AlSF in P3m1
functional: HSE06+D3
unit-cell parameter a: 3.606 Å
unit-cell edge length c: 5.133 Å
mass density: 2.241 g/cm3
⟨dNN⟩: 1.859 Å
mean shortest distance from Al to any other atom: 1.653 Å

SnPd2Sr in C2/m
functional: HSE06 hybrid DFT
mean atomic volume: 24.1 Å^3/atom

K2H2TeS in Cm
functional: DFT (PBEsol)
mass density: 2.763 g/cm3
⟨dNN⟩: 2.002 Å
mean shortest distance from Te to any other atom: 2.489 Å
mean shortest distance from S to any other atom: 2.489 Å

Bi2ZrCa in R-3m, -1.2% uniaxial strain along [1-100]
functional: r2SCAN meta-GGA
unit-cell edge length c: 22.50 Å
mass density: 7.629 g/cm3
⟨dNN⟩: 3.057 Å
distance from bismuth to the closest atom in its first coordination shell: 3.009 Å
first-shell Bi bond distance (max.): 3.204 Å
mean transverse normal strain: 0.372 %

TiNaKRbOF5 in Imm2
functional: SevenNet-l3i5+D3(BJ) (machine-learned potential)
Debye temperature from elastic wave velocities: 363.6 K

NiSiO3 in R-3, -1.5% uniaxial strain along [0001]
functional: HSE06 hybrid DFT
maximum local spin moment: 1.736 μ_B
ΔE vs. the undeformed cell: 2.179 meV atom⁻¹
uniaxial stress σ (positive in tension): -5.346 GPa

PtPd3GeSi3 in P4mm
functional: DFT (PBEsol)
formation energy: -0.35 eV/atom

Ag3Ba2P in Pmm2
functional: HSE06 hybrid DFT
remark: doubtful: it includes the strain energy of another functional's geometry
formation energy: -0.48 eV/atom

rutile GeO2
functional: DFT-LDA
remark: without LO-TO splitting
ω_max(Γ): 842 1/cm
experiment: highest zone-centre phonon = 873 cm⁻¹ (rutile-type, 300 K, micro-Raman spectroscopy)

AlIn4P4Sb in R3m
functional: r2SCAN+rVV10+SOC
formation energy: -0.33 eV/atom

CuMg2AlS4 in I-4
functional: HSE06 hybrid DFT
frequency of the lowest Γ-point optical mode (negative values denote imaginary frequencies): 93.83 1/cm

VWTa2C4 in Amm2
functional: optB88-vdW
DOS within ~0.2 eV of EF: 0.728 states/eV per atom

CrNb3C4 in Pm-3m, +2% biaxial strain in the (001) plane, other dimensions held
functional: HSE06 hybrid DFT
DOS within ~0.2 eV of EF: 0.261 states/eV per atom
spin polarization around the Fermi energy: -16.27 %
maximum local spin moment: 2.577 μ_B
ΔE vs. the undeformed cell: 19.15 meV atom⁻¹
average in-plane stress (tensile positive): 13.65 GPa

15R-ZnS
functional: r2SCAN meta-GGA
frequency of the lowest Γ-point optical mode (negative values denote imaginary frequencies): 49.55 1/cm

CoLuH6 in R-3m
functional: HSE06+BSE
remark: doubtful
EB of the lowest-lying direct exciton: 0.500 eV

3R-InSe
functional: DD-RSH-CAM
theoretical Eg: 1.50 eV
experiment: band gap = 1.32 eV (rhombohedral, indirect)